{"compound": "BaAu2", "space_group": "P6/mmm, #191", "method": "r²SCAN", "calculated band gap [eV]": 0.00}
{"compound": "SrCaTa2Nb2O12", "space_group": "P-3, #147", "method": "r²SCANh", "calculated band gap [eV]": 5.41}
{"compound": "Ca3In2Si3O12 garnet", "method": "G0W0 with spin-orbit coupling", "calculated band gap [eV]": 6.74}
{"compound": "TiGeO3", "space_group": "R3m", "method": "r²SCAN+rVV10", "calculated band gap [eV]": 2.22}
{"compound": "NaCa3Nb4O12", "space_group": "Pm, #6", "method": "r²SCAN", "calculated band gap [eV]": 0.00}
{"compound": "Mo4BS8Br3", "space_group": "P-6, #174", "method": "r²SCAN+rVV10", "calculated band gap [eV]": 1.55}
{"compound": "KCuCdTe2", "space_group": "Pnma, #62", "method": "HSE", "calculated band gap [eV]": 1.23}
{"compound": "BaCdSiS4", "space_group": "Ama2", "method": "TASK", "calculated band gap [eV]": 4.57}
{"compound": "CeB", "space_group": "Cmcm", "method": "r²SCAN+rVV10", "calculated band gap [eV]": 0.00}
{"compound": "Zn4Ga3B3O13", "space_group": "P-43n, #218", "method": "r²SCAN", "calculated band gap [eV]": 3.13}
{"compound": "SnNb2Te4", "space_group": "P21/c, #14", "method": "HSE", "calculated band gap [eV]": 0.10}
{"compound": "CuPd3O4", "space_group": "Pnnm, #58", "method": "r²SCAN+U", "calculated band gap [eV]": 0.28}
{"compound": "ScIn2Ga3O9", "space_group": "P63cm, #185", "method": "HSE", "calculated band gap [eV]": 3.93}
{"compound": "Ni3Si", "space_group": "P63/mmc", "method": "r²SCAN", "calculated band gap [eV]": 0.00, "expt.": "Ni3Si (Pm-3m): band gap = 0 eV (metallic, no gap)"}
{"compound": "LaYO2(O2)", "space_group": "Cm, #8", "method": "DD-r²SCANH with spin-orbit coupling", "calculated band gap [eV]": 6.55}
{"compound": "HgMo3Se6", "space_group": "C2/m", "method": "HSE06 with spin-orbit coupling", "calculated band gap [eV]": 1.37}
{"compound": "inverse spinel Mg2SnO4", "space_group": "Imma", "method": "G0W0 with spin-orbit coupling", "calculated band gap [eV]": 5.49}
{"compound": "GaBP2", "space_group": "I-42d, #122", "method": "G0W0 with spin-orbit coupling", "calculated band gap [eV]": 1.78}
{"compound": "Ni9MnTi6O24", "space_group": "R3, #146", "method": "r²SCANh", "calculated band gap [eV]": 1.96}
{"compound": "Be2SiO4", "space_group": "I-42m, #121", "method": "DD-r²SCANH", "calculated band gap [eV]": 10.41, "expt.": "Be2SiO4 (R-3): band gap = 8.5 eV (single crystal, 300 K, estimate from VUV reflection and luminescence excitation spectra)"}
{"compound": "Cu3Mo3AsS3", "space_group": "R-3, #148", "method": "r²SCAN", "calculated band gap [eV]": 0.82}
{"compound": "AgGe2P3", "space_group": "Cmc21, #36", "method": "HSE06+D3", "calculated band gap [eV]": 0.92}
{"compound": "WS2", "space_group": "P63/mmc, #194", "method": "HSE06+D3", "calculated band gap [eV]": 1.29, "expt.": "band gap = 1.3 eV (2H, bulk)"}
{"compound": "HfZr2N", "space_group": "Cmc21", "method": "r²SCAN", "calculated band gap [eV]": 0.00}